First-principles data

BaPdAg₂ in R3̄m by HSEsol → density of states within about 0.2 eV of the Fermi energy 0.376 states/eV per atom, avg. Fermi velocity v_F 7.132 10⁵ m/s
Pd₅InGe in P4/mmm, Li_Pd (12-fold site), 1-in-20 replacement by r²SCAN+D3(BJ)-ATM+SOC → density of states within about 0.4 eV of the Fermi energy 0.269 states/eV per atom
Cd₂Zn₂S₃Se in R3m, (112̄0)-oriented surface, 10.0 Å thick by PBEsol → calculated direct gap E_g,dir 1.679 eV
BaMo3Te3, (0001) film, about 11 Å thick by PBEsol → density of states within about 0.2 eV of the Fermi energy 0.587 states/eV per atom
LaNb₂Al₄ in I4/mmm by PBEsol → lowest zone-centre optic mode frequency (negative when imaginary) 110.5 1/cm
cuprite (copper(I) oxide) by rigid-ion Morse (force field) → volume 13.0 A^3/atom [experiment: volume = 12.96 Å³/atom (diffraction)]
SrCaAg2As2 in P-3m1, (11-20) surface, 6.7 Å film by HSE06 → E_vac − E_CBM 3.77 eV
Y₂SnN in P6₃/mmc, (101̄0)-oriented surface, 15.1 Å thick by LDA → density of states within about 0.2 eV of the Fermi energy 0.482 states/eV per atom
Hf₂TiVO₈ in Pmmm by r2SCAN → density of states within about 0.4 eV of the Fermi energy 0.068 states/eV per atom, spin polarization around the Fermi energy 99.75 %, largest local spin magnetic moment μ_spin 0.833 Bohr magnetons
LaAgSi in Cmcm by HSE06 → calculated bandgap energy 0.00 eV
Lu₄Se₃S in Pm3̄m by r2SCAN → mass density 9.419 g/cm³, mean nearest-neighbour distance 2.774 Å, a-axis length 5.548 Å, average nearest-neighbor distance around S (CN = 6) 2.774 Å, average nearest-neighbor distance around Se (CN = 6) 2.774 Å
HfSnPtSe₆ in R3, 2D sheet, 3-layer-thick film by r²SCAN+D3(BJ) → mean nearest-neighbour distance 2.567 Å, thickness excluding van der Waals radii 15.39 Å, average spacing between neighboring layers 6.176 Å
ZrPtPdIn in F-43m, neutral Pt-on-In antisite, 32-atom cell, from the pure elements by HSE06 (remark: doubtful: it includes the strain energy of another functional's geometry) → formation energy 0.22 eV
H₂PbAlO₂F₃ in P1̄, neutral Vac_F (next to 1 Al), vs. pure elements, 36 atoms/cell by MS0 (remark: doubtful: it includes the strain energy of another functional's geometry) → formation energy 5.81 eV
Sr2OPo in P4/nmm, (001) surface, 9.5 Å film by r²SCAN+D3(BJ) → E_vac − E_CBM 1.92 eV
wolframite-type magnesium molybdate, Pd_Mg, 1-in-4 replacement by PBEsol (remark: doubtful: the moment doesn't fit the electron count, so bands are partly filled on this k-mesh) → total spin moment per cell 1.82 Bohr magnetons, largest local spin magnetic moment μ_spin 0.935 Bohr magnetons